perovskite SrMoO3 (Pm-3m): theory against experiment

Density. Experiment gives 6.12 g/cm³ (perovskite, from unit-cell volume) and 6.127 g/cm³ (cubic perovskite, theoretical density). Calculations give 6.07 g/cm³ with DFT (r2SCAN), 6.024 g/cm³ with DFT (PBE) and 6.241 g/cm³ with DFT (PBEsol).

Debye temperature. In the lab it is 510 K (polycrystal, 89% dense, from elastic constants, ultrasonic pulse-echo sound speeds). Calculations give 508.1 K with PET-MAD-S 1.6 (machine-learned potential), 423.5 K with PET-OMat-S (machine-learned potential), 529.9 K with DFT (PBEsol), 515.6 K with DFT (PBE), 560 K with hybrid DFT (HSE06), 288.6 K with SevenNet-0 (machine-learned potential) and 547.5 K with DFT (r2SCAN).

Shear modulus. In the lab it is 70 GPa (cubic perovskite). Calculations give 88 GPa with DFT (r2SCAN), 51.82 GPa with PET-OMat-S (machine-learned potential), 78.83 GPa with DFT (PBE), 23.45 GPa with SevenNet-0 (machine-learned potential), 84.05 GPa with DFT (PBEsol), 77.2 GPa with PET-MAD-S 1.6 (machine-learned potential) and 94.3 GPa with hybrid DFT (HSE06).

Lattice constant a. Measurements give 3.974 Å (powder diffraction database) and 3.975 Å (cubic perovskite, ceramic, 300 K, powder X-ray diffraction). Calculations give 3.949 Å with DFT (PBEsol), 3.972 Å with DFT (r2SCAN) and 3.996 Å with DFT (PBE).

Formation energy. Experiment gives -306 kcal/mol, or -2.65 eV/atom (formation enthalpy, 298 K) and -295.6 kcal/mol, or -2.564 eV/atom (formation enthalpy, 298 K). Calculations give -2.545 eV/atom with RPA@r2SCAN, -2.353 eV/atom with hybrid DFT (HSE06), -2.636 eV/atom with DFT (r2SCAN), -2.2 eV/atom with rMS-RPBEl, -2.498 eV/atom with DFT (PBEsol) and -2.396 eV/atom with DFT (PBE).